Computed values

Crystal	Symmetry	Case	measured	Functional	Remark	Result
BaTiNi2Sb2 (barium titanium nickel antimonide)	R3m, No. 160	uniaxial [0001] strain of -2%	-	MACE-MPA-0 (machine-learned potential)	-	volume per atom 22.8 Å³ per atom
CrF2 (chromium fluoride)	P2_1/c, No. 14	(100) biaxial strain, ε∥ = +2.4%, ε⊥ = 0	unstrained CrF2 (P21/c): ordered moment = 3.96 μB (for Cr, 4.2 K)	r²SCAN0	-	largest local magnetic moment (spin contribution) 3.789 Bohr magnetons
ZrTaNbVC4	R3m, No. 160	-	-	PET-OMat-S (machine-learned potential)	-	ΔHf -0.61 eV per atom
Ga2InN3 (gallium indium nitride)	R3, No. 146	uniaxial [0001] strain of -0.8%	-	GFN1-xTB (tight binding)	-	volume per atom 14.2 Å³ per atom
RbFeF3 (rubidium iron fluoride)	Pm-3m, No. 221	-	ordered moment = 4.3 μB (perovskite, for Fe, neutron diffraction)	PBE	not the ground state	largest local magnetic moment (spin contribution) 3.485 Bohr magnetons
Ruddlesden-Popper Sr2ZrO4	I4/mmm	-1.6% uniaxial strain along [001]	-	GLLB-SC	doubtful	effective mass of electrons 0.62 mₑ
NaV2O4 (sodium vanadium oxide)	Pmmn, No. 59	-	-	PBE+U	-	net magnetic moment μ 0.43 Bohr magnetons per atom
Sr2TiN2Br2	I4/mmm, No. 139	P = 15 GPa	-	PBEsol	-	(V − V0)/V0 -16.52 %
Ti2VMoN4 (titanium vanadium molybdenum nitride)	Cm, No. 8	(010) biaxial strain, ε∥ = +3.6%, ε⊥ = 0	-	LDA	-	calculated energy gap 0.00 eV
Ge5C3	P3m1, No. 156	P = 12 GPa	-	optB86b-vdW	-	calculated energy gap 0.00 eV
ordered Hg0.2Zn0.8Se0.8Te0.2	Imm2, No. 44	biaxially strained by +2.4% in the (001) plane	-	PBE+D3	-	effective mass of electrons 0.04 mₑ
Ag2AuSn	F-43m	on the lattice of Li2AuSn	-	r2SCAN	-	mean nearest-neighbour (NN) spacing 2.804 angstrom; mean bond length between the Ag site and its 8 nearest neighbours 2.804 angstrom
Bi2RuFeO6 (bismuth ruthenium iron oxide)	Pmm2, No. 25	-	-	MS2	doubtful	average DOS within approximately ±0.2 eV of the Fermi level 0.300 states/eV per atom; spin polarization ratio near the Fermi energy -71.49 %; largest local magnetic moment (spin contribution) 3.687 Bohr magnetons
wurtzite BP	-	(0001) biaxial strain, ε∥ = +1%, ε⊥ = 0	BP (F-43m): smallest direct gap = 4.25 eV (film, photo- and electroreflectance)	GW (G₀W₀@PBE)	-	calculated minimum vertical band gap 3.555 eV
BiSbSe3	R3m, No. 160	-	-	PET-OMat-S+D3(BJ) (machine-learned potential)	-	volume per atom 27.4 Å³ per atom
Cd3Br4Cl2	P-1, No. 2	(100) biaxial strain, ε∥ = -3.6%, ε⊥ = 0	-	rev-vdW-DF2	-	E_strained − E_unstrained 18.71 meV per atom; mean in-plane stress σ∥ (positive = tensile) -2.904 GPa
NaHSn2O5	Cm, No. 8	-	-	BLYP	doubtful: it includes the strain energy of another functional's geometry	ΔHf -1.42 eV per atom
rutile GeO2	P4_2/mnm, No. 136	-	formation enthalpy = -2 eV/atom (α, tetragonal)	PBE	-	ΔHf -1.59 eV per atom
Pb2CoCdO4	P4/mmm	-	-	MACE-MPA-0 (machine-learned potential)	-	lowest q = 0 optical phonon frequency ν_opt (minus sign if imaginary) -100.2 cm-1
intermetallic Zr3Al	Pm-3n, No. 223	-	-	WC	-	average DOS within approximately ±0.2 eV of the Fermi level 1.137 states/eV per atom
ZrSnS4	P-3m1	-	-	PBE+rVV10L	doubtful: it includes the strain energy of another functional's geometry	ΔHf -1.04 eV per atom
AuSn2Sb2 (gold tin antimonide)	Aea2, No. 41	(001) biaxial strain, ε∥ = +2%, ε⊥ = 0	-	PBEsol	doubtful	average DOS within approximately ±0.2 eV of the Fermi level 0.492 states/eV per atom; E_strained − E_unstrained 8.196 meV per atom
AlYO3 (aluminum yttrium oxide)	P3m1, No. 156	biaxially strained by +2% in the (0001) plane	-	GW (G₀W₀@PBE)	-	calculated minimum vertical band gap 4.400 eV
LuZn4FeO7	P63/mmc	-	a = 3.327, c = 32.53 Å ((1,4)-type)	PBE+U	-	lattice constant a 3.363 angstrom; unit cell dimension c 33.25 angstrom